{"formula": "Ba4ScWReO12", "sg": "R3m", "xc": "r²SCAN", "volume [Å³ per atom]": 14.1}
{"formula": "monoclinic Er2 O11 Te4", "sg": "C2/c, No. 15", "xc": "r²SCAN", "volume [Å³ per atom]": 14.3, "experimental value": "volume = 14.23 Å³/atom (diffraction)"}
{"formula": "monoclinic Li6 Mn5 O10", "sg": "Cm, No. 8", "xc": "r2SCAN+U", "volume [Å³ per atom]": 9.9}
{"formula": "tetragonal Mg30 Mn1 O32 V1", "sg": "P4/mmm, No. 123", "xc": "r2SCAN+U", "volume [Å³ per atom]": 9.4}
{"formula": "orthorhombic Ca1 Ga1 Ir1", "sg": "Pnma, No. 62", "xc": "r²SCAN", "volume [Å³ per atom]": 19.2}
{"formula": "monoclinic Br8 Ca1 Ga2", "sg": "C2/m, No. 12", "xc": "r2SCAN+rVV10", "volume [Å³ per atom]": 32.8}
{"formula": "orthorhombic Mg1 Pd4 Te1", "sg": "Amm2, No. 38", "xc": "r²SCAN", "volume [Å³ per atom]": 16.4}
{"formula": "tetragonal Ag1 Br5 Rb4", "sg": "I4, No. 79", "xc": "r2SCAN+rVV10", "volume [Å³ per atom]": 36.5}